Calculated properties

Formula, Space group, System, experiment, Method, Remark, Result
orthorhombic Mn2FePtNi4, "Pmm2, No. 25", -, -, DFT (PBEsol), -, formation energy per atom -0.07 eV atom⁻¹
monoclinic Li3TaNb2O9, "Cm, No. 8", -, -, DFT (PBEsol), -, formation energy per atom -2.62 eV atom⁻¹
trigonal Co5Ag2Cu, "P3m1, No. 156", -, -, EAM (force field), -, volume 12.9 A^3/atom
tetragonal ordered Hf0.8Zr0.2C, "I4/mmm, No. 139", (001) in-plane biaxial strain of +1.5%, -, LDA (VWN), -, D(E) averaged from about 0.2 eV below to about 0.2 eV above EF 0.141 states/eV per atom
monoclinic Sn3Sb2Te6, "C2/m, No. 12", (010) in-plane biaxial strain of +1.5%, -, DFT (PBEsol), -, maximum first-shell Te–neighbour separation r_max 3.209 Å; out-of-plane strain ε⊥ for the (010) orientation -0.246 %
NiTeSe, P3m1, -, -, DFT (LDA), -, D(E) averaged from about 0.2 eV below to about 0.2 eV above EF 0.484 states/eV per atom; Fermi velocity averaged over the Fermi surface 5.707 10⁵ m/s
cubic SrRuO3, Pm-3m, -, "SrRuO3 (orthorhombic perovskite, Pnma): density 6518 kg/m³", DFT (PBE), not the ground state, calculated density 6.263 g/cm^3; mean distance to the closest neighbouring atom 2.152 Å; lattice constant a 3.974 Å; mean distance d_avg of the 6 nearest atoms from the Ru site 1.987 Å
TaTiS2Se2, C2/m, +1.5% biaxial strain in the (100) plane, -, DFT (LDA), -, D(E) averaged from about 0.2 eV below to about 0.2 eV above EF 0.448 states/eV per atom
trigonal Mo3Mn5Ni3Al, "P3m1, No. 156", -, -, DFT (PBE), -, lattice constant a 4.725 Å; c 7.615 Å
β-sodium disulfide, "P63/mmc, No. 194", -, NaS (R-3m): volume 26.23 Å³/atom (diffraction), PBE+D3(BJ), -, volume 21.0 A^3/atom
Rb4SnS4, P-43m, -, -, DFT (PBE), -, incompressibility 13 GPa
Na2CdGeO4, Pmm2, -, -, SCAN, -, calculated band-gap energy 0.00 eV
tetragonal dicobalt boride, "I4/mcm, No. 140", -, "saturation moment per atom 0.507 μB (Al2Cu type, bulk magnetic measurements)", LDA (VWN), -, total magnetic moment per atom 0.50 μ_B/atom
cubic ordered SrHf0.5Zr0.5O3, "Fm-3m, No. 225", -, -, DFT (LDA), -, calculated band-gap energy 3.41 eV
cubic manganese telluride, "Fm-3m, No. 225", -, MnTe (P63/mmc): volume 25.08 Å³/atom (diffraction), RPBE, not the ground state, volume 25.4 A^3/atom
ScNbSi2, Pmn21, -1.2% biaxial strain in the (010) plane, -, DFT (PBEsol), -, ΔE vs. the undeformed cell 4.362 meV/atom; average in-plane stress (tensile positive) -3.489 GPa